rhombohedral Al4 Ni1 Ru1 [R-3m] / SevenNet-l3i5 (machine-learned potential) / volume: 16.0 Å³ per atom
trigonal C2 Si1 [P-3m1] / Tersoff (force field) / volume: 9.4 Å³ per atom
cubic SbRb3 [Fm-3m] / PBE+D3(BJ) / volume: 42.4 Å³ per atom
orthorhombic N3 Ti1 Zr2 [Immm] / SevenNet-l3i5 (machine-learned potential) / volume: 11.4 Å³ per atom
orthorhombic Gd1 K2 Nb5 O15 [Cmmm] / PBE+U / volume: 14.1 Å³ per atom
cubic C1 Si7 [P-43m] / GFN1-xTB (tight binding) / volume: 18.9 Å³ per atom
orthorhombic Nb1 O4 Ti1 [Cmmm] / CHGNet 0.3.0 (machine-learned potential) / volume: 11.5 Å³ per atom
TlCl [Fm-3m] / PET-OMAD-S (machine-learned potential) / volume: 31.7 Å³ per atom [measured: TlCl (Pm-3m): volume 29.68 Å³/atom (diffraction)]
HfAu2 [I4/mmm] / LAK / volume: 19.1 Å³ per atom
θ-Al2O3 [C2/m], -1.6% strain applied along the [010] axis / rigid-ion Morse (force field) / volume: 8.9 Å³ per atom [measured: unstrained Al2O3 (C2/m): volume 9.37 Å³/atom (diffraction)]
Fe2Co3Ni3 [P-4m2], -2.4% biaxial strain in the (001) plane / PBE / volume: 10.9 Å³ per atom
HfPtSe4 [P2/m], -0.5% biaxial strain in the (100) plane / rVV10 / volume: 24.0 Å³ per atom